{"compound": "hcp Ru", "space_group": "P63/mmc", "system": "-1.5% biaxial strain in the (10-10) plane", "method": "DFT-PBE", "electronic DOS in a window of about ±0.2 eV centered on the Fermi energy [states/eV per atom]": 0.786, "average electron speed at the Fermi level [10⁵ m/s]": 6.854, "strain energy [meV per atom]": 13.58, "⟨σ∥⟩ (tension positive) [GPa]": -10.49}
{"compound": "ReMoTe4", "system": "sheet", "method": "DFT-PBE", "workfunction [eV]": 4.32}
{"compound": "rhombohedral Ca2MgZn3O6", "space_group": "No. 146", "system": "-3% biaxial strain in the (0001) plane, other dimensions held", "method": "DFT-PBEsol", "hole eff. mass (directional harmonic avg.) [m0]": 2.091}
{"compound": "rhombohedral InGa4N2Sb3", "space_group": "No. 160", "method": "PET-OMat-S (machine-learned potential)", "lowest ω_opt(Γ) (< 0 if imaginary) [cm^-1]": 19.95}
{"compound": "HfTiS2Se2", "system": "free-standing 2D crystal, +2% biaxial strain in its plane", "method": "PW91", "remark": "doubtful", "electronic DOS in a window of about ±0.2 eV centered on the Fermi energy [states/eV per atom]": 0.075}
{"compound": "rhombohedral Fe2Co4PbSi", "space_group": "No. 166", "system": "-0.5% biaxial strain in the (0001) plane", "method": "DFT-PBEsol", "net magnetic moment μ [μB/atom]": 1.16}
{"compound": "tetragonal Bi2O2Se (bismuth oxyselenide)", "space_group": "No. 139", "system": "-0.75% uniaxial strain along [001]", "method": "PET-OMat-S (machine-learned potential)", "remark": "without LO-TO splitting", "highest optical phonon frequency at Γ [cm^-1]": 417}
{"compound": "cubic YSi (yttrium monosilicide)", "space_group": "No. 225", "method": "DFT-r2SCAN", "remark": "doubtful: it includes the strain energy of another functional's geometry", "relative total energy (Cmcm phase taken as zero) [meV per atom]": 395.1}
{"compound": "orthorhombic YAlPb", "space_group": "No. 63", "method": "SevenNet-l3i5 (machine-learned potential)", "remark": "doubtful: it relaxed to a cell whose proportions differ from the given one's by over 8%", "bulk modulus B [GPa]": 63}
{"compound": "orthorhombic tin(II) selenide", "space_group": "No. 62", "system": "+2.4% biaxial strain in the (100) plane, other dimensions held", "method": "DFT-PBEsol", "calculated lowest direct bandgap [eV]": 0.826, "experiment": "unstrained SnSe (orthorhombic layered Pmcn, Pnma): smallest direct gap 1.05 eV (300 K, polarised white-light reflection/transmission)"}
{"compound": "monoclinic Li2TaNbO6", "space_group": "No. 5", "method": "r2SCAN+rVV10", "remark": "doubtful", "hole eff. mass (directional harmonic avg.) [m0]": 1.410}
{"compound": "monoclinic SnGeO3", "space_group": "No. 12", "method": "r2SCAN+rVV10", "cell volume per atom [Å3/atom]": 13.5}